First-principles data

formula, symmetry, case, method, remark, result, experimental value
L10 PdNi, P4/mmm, "(110) slab, 11.3 Å thin film", RPBE, -, total magnetic moment per atom 0.57 μB per atom, -
SnSi7C6Ge2, Pm, -, r2SCAN+rVV10, doubtful: it includes the strain energy of another functional's geometry, formation enthalpy 0.15 eV/atom, -
aluminum(III) oxide (Al2O3), R3m, "(11-20) slab, 7.5 Å thin film", r²SCAN, -, ionization energy 6.95 eV, -
CsRbLiInCl6, F-43m, -, GGA-PBEsol, -, theoretical largest spacing between adjacent energy levels near the Fermi level 2.887 eV; theoretical HOMO-LUMO energy gap ΔEHL 2.887 eV, -
InAlAs2, P3m1, "(11-20) slab, 4.1 Å thin film", MS2, -, electron affinity (EA) 3.62 eV, -
L12 AgPt3, Pm-3m, "(111) surface, 9.1 Å film", GGA-PBE, doubtful: it includes the strain energy of another functional's geometry, surface energy 1.19 J m-2, -
monoclinic Nb6C5, -, "(110) slab, 13.5 Å thin film", GGA-PBE, doubtful: it includes the strain energy of another functional's geometry, surface energy 2.68 J m-2, -
GeZrO4, Cmmm, "(100) slab, 13.1 Å thin film", GGA-PBE, -, ionization energy 7.55 eV, -
Ga2Al2P3Cl3, C2, "(100) slab, 20.5 Å thin film", GGA-PBEsol, -, ionization energy 5.59 eV, -
In2GaP3, Imm2, "(100) slab, 4.0 Å thin film", DFT-LDA, -, theoretical bandgap energy 1.65 eV, -
beta-tritin tetranitride, P63/m, -, PET-OMat-S (machine-learned potential), -, elastic modulus C44 20.59 GPa; Voigt-Reuss-Hill Poisson ratio ν_VRH 0.375; empirically estimated Vickers hardness 4.511 GPa; longitudinal wave velocity of the polycrystalline aggregate 5.118 km s⁻¹; transverse elastic wave velocity in the polycrystal 2.288 km s⁻¹; θD from elastic constants 298.1 K, "Sn3N4 (γ, spinel, Fd-3m): Vickers hardness = 11 GPa"
zinc-blende GaP, F-43m, "(110) surface, 5.8 Å film", GGA-PBE, -, surface energy 0.79 J m-2, "surface energy = 1.5 J/m² (single crystal, (110) face, indentation bend fracture)"
ScAlGa6O12, P1, "neutral O vacancy (site 11 of 12), 40-atom cell", HSE, -, theoretical largest spacing between adjacent energy levels near the Fermi level 2.949 eV; theoretical HOMO-LUMO energy gap ΔEHL 2.949 eV, -
CaNiH3, R-3m, "Cd-for-Ca substitution (Cd(Ca)), on 1 of 7 sublattice sites", DFT-LDA, -, electronic density of states near the Fermi level (within about 0.4 eV) 0.164 states/eV per atom, -
Al7Ga2P3As6, Cm, -, PBE+D3, doubtful: it includes the strain energy of another functional's geometry, formation energy referenced to the P3m1 phases of Ga3PAs2 and Al3PAs2 3.863 meV per atom, -
CsCl-type rubidium chloride, -, "(110) slab, 11.0 Å thin film", LAK, -, electron affinity (EA) 0.74 eV, "RbCl (Fm-3m): electron affinity = 0.5 eV (film, photoelectric yield with synchrotron radiation)"
Mg2GaAl3O8, P1, "neutral missing Mg atom (v(Mg)) (site 2 of 2), 28-atom simulation cell, with respect to the elemental phases", MACE-MPA-0+D3(BJ) (machine-learned potential), -, energy of formation 7.86 eV, -
Hf2TiNb3N6, P3m1, "O substituting for N (site 3 of 6), 16.7% O", WC, -, electronic density of states near the Fermi level (within about 0.4 eV) 0.377 states/eV per atom, -
molybdenum diarsenide (MoAs2), C2/m, "(100) slab, 15.8 Å thin film", GGA-PBEsol, -, surface energy 1.35 J m-2, -
InAl3O6, R3, -, RPBE, -, theoretical largest spacing between adjacent energy levels near the Fermi level 3.602 eV; theoretical HOMO-LUMO energy gap ΔEHL 3.602 eV, -
TiSn2S6, C2/m, -, PET-MAD-S 1.6+D3(BJ) (machine-learned potential), -, bulk modulus B0 38 GPa, -
WMoSi4, C2/m, -, GGA-PBEsol, -, unit-cell parameter a 8.450 Å; lattice parameter b 3.198 Å; c-axis length 6.396 Å; theoretical density 8.139 g/cm3; avg. NN distance rNN 2.592 Å; angle between the a and c axes of the conventional cell 112.2 deg, -
AlSb, P3m1, "neutral Al-on-Sb antisite, under +1% of biaxial strain in the (0001) plane, 36-atom cell, Al-rich", AM05, doubtful: it includes the strain energy of another functional's geometry, energy of formation 2.44 eV, -
Ga5P4As, Cm, "(010) surface, 3.9 Å film", GGA-PBEsol, -, avg. NN distance rNN 2.298 Å; separation of the film's two opposite outermost atomic planes 2.723 Å; shortest interatomic distance d_min 2.283 Å, -